ordered Mg₀.₅Zn₀.₅O (space group P3m1)
functional: PBE
volume: 12.3 Å^3/atom

In₂NP (space group Pmn2₁)
functional: PBEsol
volume: 19.8 Å^3/atom

TiMoSi4 (space group Amm2), -2.4% biaxial strain in the (100) plane
functional: PBEsol
volume: 13.7 Å^3/atom

ordered Mo₀.₅W₀.₅S₂ (space group P-3m1)
functional: PBE+D3(BJ)
volume: 17.3 Å^3/atom

Na₄TeO₅ (space group P-1)
functional: PBE
volume: 12.8 Å^3/atom
experimental value: volume = 11.88 Å³/atom (diffraction)

YAl2N3 (space group P3m1)
functional: SCAN
volume: 12.7 Å^3/atom

La2ZnZrO6 (space group Fm-3m)
functional: MACE-MPA-0 (machine-learned potential)
volume: 13.6 Å^3/atom

hcp Cu (space group P63/mmc)
functional: EAM (force field)
volume: 12.0 Å^3/atom
experimental value: Cu (Fm-3m): volume = 11.60 Å³/atom (diffraction)